Calculated properties

| Compound | Space group | Functional | Result | measured |
|---|---|---|---|---|
| full-Heusler Fe2MnSi | - | HSEsol | formation energy -0.02 eV/atom | - |
| calcite-type gallium orthoborate | - | rVV10 | calculated E_gap 3.58 eV | - |
| beta-brass (CuZn) | - | r²SCAN+D4 | polycrystalline shear modulus G 42.2 GPa; isotropic Young's modulus 115 GPa; Poisson's ratio (polycrystalline average) 0.365; C11 153 GPa; C12 136 GPa; C13 136 GPa | shear modulus 36.9 GPa (298 K, Hill average of single-crystal elastic constants, ultrasonic), Poisson's ratio 0.356 (298 K, adiabatic, Hill average of single-crystal elastic constants, ultrasonic), C11 140 GPa (0 K, ultrasonic pulse-echo down to 4.2 K), C12 109.7 GPa (experiment); CuZn (bcc): Young's modulus 98.067 GPa (polycrystal) |
| Eu (europium) | Im-3m, #229 | AM05 | polycrystalline shear modulus G 10.0 GPa; isotropic Young's modulus 24.7 GPa; Poisson's ratio (polycrystalline average) 0.237; C11 20.2 GPa; C12 13.4 GPa; C13 13.4 GPa | Eu (bcc, Im-3m): shear modulus 7.9 GPa (300 K), Young's modulus 18.2 GPa, Poisson's ratio 0.152 |
| lithium calcium aluminium fluoride (LiCAF) | - | MS2 | polycrystalline shear modulus G 38.4 GPa; isotropic Young's modulus 98.2 GPa; Poisson's ratio (polycrystalline average) 0.278; C11 123 GPa; C12 45.2 GPa; C13 54.0 GPa | Young's modulus 96 GPa (trigonal, 300 K) |
| Eu3Fe5O12 (EuIG) | Ia-3d, #230 | PBE0 | polycrystalline shear modulus G 77.5 GPa; isotropic Young's modulus 200 GPa; Poisson's ratio (polycrystalline average) 0.292; C11 268 GPa; C12 107 GPa; C13 107 GPa | shear modulus 74.5 GPa (garnet, 298 K, Hill average of single-crystal stiffnesses), Young's modulus 192.6 GPa (garnet, 298 K, Hill average of single-crystal stiffnesses), Poisson's ratio 0.293 (garnet, 298 K, Hill average of single-crystal stiffnesses), C11 251 GPa (garnet), C12 107 GPa (ultrasonic velocities) |
| CsNO3 | P31 | r²SCAN+rVV10 | atomic volume 16.8 Å3/atom | volume 17.70 Å³/atom (diffraction) |
| hexagonal dinickel phosphide | - | vdW-DF-cx | a-axis lattice constant 5.826 Å; unit-cell parameter c 3.331 Å | a = 5.865, c = 3.387 Å (Guinier X-ray powder diffraction) |
| MnB4 (manganese tetraboride) | P21/c, #14 | r²SCAN+D4 | C33 547 GPa; C44 261 GPa; C66 250 GPa | - |
| empressite (AgTe) | - | DFT (PBEsol) | formation energy -0.02 eV/atom | - |
| orthorhombic Fe7C3 | Pnma, #62 | vdW-DF-cx | formation energy -0.04 eV/atom | - |
| demicheleite-(I) (bismuth thioiodide) | - | vdW-DF2 | formation energy -0.44 eV/atom | formation enthalpy -121.7 kJ/mol, or -0.4204 eV/atom (powder, 298 K, EMF of concentration cells) |